Simulation summary

## Cu2AgSiS4 (I-42m, #121)
r2SCAN results
mean interband ε″ (800–2500 nm): 5.9

## Na3AlP3O9N (P213)
r2SCAN results
average Bader charge of Na: 0.90 e
average Bader charge of Al: 2.62 e
average Bader charge of P: 3.82 e
average Bader charge of O: -1.62 e
average Bader charge of N: -2.25 e

## Al5GaZn (P4/mmm, #123)
r2SCAN results
Zn-site Vzz: -1.83 ×10²¹ V/m²
Zn quadrupolar asymmetry parameter ηQ: 0.00
Zn quadrupolar coupling magnitude: 5.39 MHz
Zn NQR frequency ν_NQR (highest line): 1.62 MHz
Ga-site Vzz: 0.55 ×10²¹ V/m²
Ga quadrupolar asymmetry parameter ηQ: 0.00

## Ni3O4 (C2/m, #12)
HSE06 results
largest absolute integrated magnetization in any Ni atomic sphere: 1.69 μB

## sodalite-type WAl6Sr4O16 (I-43m, #217)
r2SCAN results
VB1–VB2 splitting: 0.42 eV

## Bi12SiO20 (I23)
r2SCAN results
pressure coefficient of the band gap dE_g/dP: -3.3 meV/GPa
computed volume deformation potential of the band gap aV: 0.21 eV
incompressibility K: 64.2 GPa
experimental value: bulk modulus 63 GPa (powder, synchrotron X-ray diffraction under pressure)

## FeNiP4 (P2/m)
r2SCAN results
average Bader charge of Fe: 0.38 e
average Bader charge of Ni: 0.20 e
average Bader charge of P: -0.14 e

## ZnYCsTe2Se (Cmcm, #63)
HSE06 results
computed energy gap: 2.12 eV